B2 NiTi (space group Pm3̄m, #221) was studied in PBE (remark: without LO-TO splitting), where its highest zone-center phonon frequency equals 204 cm⁻¹.

Within PBEsol, ordered Mg₀.₅Zn₀.₅O (space group R3̄m, #166) (ε_[0001] = -2%, uniaxial) (remark: without LO-TO splitting) is found to have a highest zone-center phonon frequency of 541 cm⁻¹.

Within r²SCAN+rVV10, beta-V₂O₅ (remark: without LO-TO splitting) is found to have a highest zone-center phonon frequency of 1100 cm⁻¹. In the lab, V2O5 (P21/m) shows a highest zone-centre phonon of 1017 cm⁻¹ (powder, Raman spectroscopy).

WMoSe2Te2 (space group P3m1) (+1.5% biaxial strain in the (0001) plane) was studied in rVV10 (remark: without LO-TO splitting), where its highest zone-center phonon frequency equals 311 cm⁻¹.

Cs₂SnGeCl₆ (space group P4/mmm, #123) was studied in PET-MAD-S 1.6 (machine-learned potential) (remark: without LO-TO splitting), where its highest zone-center phonon frequency equals 236 cm⁻¹.

A sheet of ZrCl (+0.8% biaxial strain in its plane) was studied in r2SCAN (remark: without LO-TO splitting), where its highest zone-center phonon frequency equals 302 cm⁻¹.

wurtzite InSb was studied in PBE (remark: without LO-TO splitting), where its highest zone-center phonon frequency equals 166 cm⁻¹. When InSb (zincblende, F-43m) is measured, the highest zone-centre phonon is 179.6 cm⁻¹ (300 K, polarized micro-Raman).

Within PBEsol, In₄ScAlN₆ (space group P3m1, #156) (10 GPa) (remark: without LO-TO splitting) is found to have a highest zone-center phonon frequency of 791 cm⁻¹.

Ba₂ZnMoO₆ (space group Fm3̄m, #225) was studied in PBE (remark: without LO-TO splitting), where its highest zone-center phonon frequency equals 738 cm⁻¹. Experiment gives Ba2ZnMoO6 (Fm-3m) a highest zone-centre phonon of 785 cm⁻¹ (powder, Raman).

TaCr₅N₆ (space group Cm, #8) was studied in PET-OMat-S (machine-learned potential) (remark: without LO-TO splitting), where its highest zone-center phonon frequency equals 769 cm⁻¹.

Within Tersoff (force field), zinc-blende Si₀.₅Ge₀.₅ ((001) plane strained biaxially by -2.25%, remaining dimensions unchanged) (remark: without LO-TO splitting) is found to have a highest zone-center phonon frequency of 476 cm⁻¹. Experimentally, Si0.5Ge0.5 (diamond-type random alloy, Fd-3m) has a highest zone-centre phonon of 490 cm⁻¹ (film, 300 K, Raman scattering).

Within PBE+D3(BJ), a two-dimensional structure of ordered InTe₀.₅Se₀.₅ (remark: without LO-TO splitting) is found to have a highest zone-center phonon frequency of 216 cm⁻¹.

Within EAM (force field), PtFe₄ (space group I4/mmm, #139) (remark: without LO-TO splitting) is found to have a highest zone-center phonon frequency of 292 cm⁻¹.

Within PBE+D3(BJ), MoSTe (space group R3m, #160) (+1.2% equibiaxial strain in (0001)) (remark: without LO-TO splitting) is found to have a highest zone-center phonon frequency of 409 cm⁻¹.

Within rigid-ion Morse (force field), Cu2O (space group Pn-3m) (+1.6% biaxial strain in the (110) plane) (remark: without LO-TO splitting) is found to have a highest zone-center phonon frequency of 698 cm⁻¹. When unstrained Cu2O (cuprite, Pn-3m) is measured, the highest zone-centre phonon is 605 cm⁻¹ (single crystal, infrared reflectance with Kramers-Kronig transformation).

Within PBE, RbSnBr3 (space group Pm-3m) (remark: without LO-TO splitting) is found to have a highest zone-center phonon frequency of 39 cm⁻¹.